Calculated properties

crystal	space group	system	experiment	method	remark	top zone-centre optical mode [1/cm]
CsAcTe2	P63/mmc	-	-	PET-MAD-S 1.6 (machine-learned potential)	without LO-TO splitting	116
Mg3CdTe4	P-43m	-	-	optB88-vdW	without LO-TO splitting	282
Ce4Mn4SiGe3	I4mm	at 5 GPa	-	r²SCAN	without LO-TO splitting	368
Tl2PdCl3Br	Amm2	-0.8% uniaxial strain along [001]	-	r²SCAN	without LO-TO splitting	314
HfNi4Ga	Cmmm	-	-	SevenNet-0 (machine-learned potential)	without LO-TO splitting	385
Al6SbAs5	Cm	on the lattice of Ga6SbAs5	-	PET-MAD-S 1.6 (machine-learned potential)	without LO-TO splitting	428
GeO	P63mc	-	-	LDA	without LO-TO splitting	610
AuCuIn2Se4	I-4	-	-	PBEsol	without LO-TO splitting	209
Li2S	Pnma	-1.5% biaxial strain in the (100) plane	unstrained Li2S (Fm-3m): highest zone-centre phonon 373 cm⁻¹ (powder, Raman spectroscopy)	r2SCAN+D3(BJ)	without LO-TO splitting	509
half-Heusler HfPtGe	F-43m	+3.6% uniaxial strain along [001], other dimensions held	-	PET-OMAD-S (machine-learned potential)	without LO-TO splitting	174
SrZnPt2Sn	I-4m2	-	-	PET-MAD-S 1.6 (machine-learned potential)	without LO-TO splitting	177
Zn5Se2Te3	R3m	-	-	Stillinger-Weber (force field)	without LO-TO splitting	317